First-principles data

We ran DFT-r2SCAN on Lu6Co19Ru4 [F-43m] and found that its calculated band gap is 0.00 eV.
We ran DFT-r2SCAN on Ru3B4 [R-3m] and found that its net spin moment is 0.00 Bohr magnetons per atom.
We ran DFT-r2SCAN on V9Fe4B2 [Cmmm] and found that its ρ$_{calc}$ is 6.62 g/cc, its energy relative to competing phases is 51 meV per atom, its cohesive energy is 5.15 eV/atom and its density of states at the Fermi energy is 0.57 per eV per atom.
We ran DFT-r2SCAN on 211 MAX phase Nb$_2$AlC and found that its volume per atom is 14.6 Å³/atom.
When the (20$\bar{2}$1) facet of Mn$_3$Ir$_4$Ge [P$\bar{6}$m2] is calculated with DFT-r2SCAN, the surface energy is 2.03 J/m2.
Measurements on the (110) surface of Au (Fm-3m) find a work function of 5.37 eV (fcc, (110) face). When the (110) facet of Au is calculated with DFT-r2SCAN, the workfunction is 5.01 eV.
When Fe$_2$Ga$_2$Te$_5$ [Pmn2$_1$] is calculated with r2SCAN+rVV10, the enthalpy of formation is -0.23 eV/atom.
We ran r2SCAN+rVV10 on AuIn$_2$Bi [P$\bar{3}$m1] and found that its ρ$_{calc}$ is 10.07 g/cc, its cohesive energy is 3.10 eV/atom and its density of states at the Fermi energy is 0.361 per eV per atom.